Calculated properties

Calculations on Ta3Nb4Ru6 (R-3m) with PET-OMat-S (machine-learned potential) yield an atomic volume of 16 A^3/atom.
With SevenNet-l3i5+D3(BJ) (machine-learned potential), we obtain for C2H2Cl4 (P21/c) (at 1.5 GPa) an atomic volume of 16 A^3/atom.
Calculations on Na3LiSe4 (Amm2) with DFT-r2SCAN yield an atomic volume of 28 A^3/atom.
With DFT-HSE06, we obtain for Nb4Co3 (P6/mmm) an atomic volume of 14 A^3/atom.
With PET-OMAD-S (machine-learned potential), we obtain for BaCaBiBr (R-3m) (-3% [1-100] uniaxial strain) an atomic volume of 38 A^3/atom.
Calculations on GaAl6NP6 (Cm) with DFT-PBEsol yield an atomic volume of 19 A^3/atom.
With r²SCAN+D3(BJ), we obtain for ZrTaSTe3 (P3m1) ((0001) biaxial strain, ε = +1.5%) an atomic volume of 27 A^3/atom.
Calculations on Cu2GaScS4 (I-4) with MACE-MPA-0 (machine-learned potential) yield an atomic volume of 20 A^3/atom.
Calculations on Ba2Mg4PbSn3 (P-4m2) with DFT-r2SCAN yield an atomic volume of 30 A^3/atom.
Calculations on TiVAs (P-62m) with DFT-PBEsol yield an atomic volume of 15 A^3/atom.
With DFT-r2SCAN, we obtain for Cd7S5SeTe (R3m) (at 1.5 GPa) an atomic volume of 21 A^3/atom.
Experiment gives unstrained InTe (Fm-3m) a volume of 29.22 Å³/atom (diffraction). Calculations on indium monotelluride (Fm-3m) (+1.2% [111] uniaxial strain) with r²SCAN-L yield an atomic volume of 31 A^3/atom.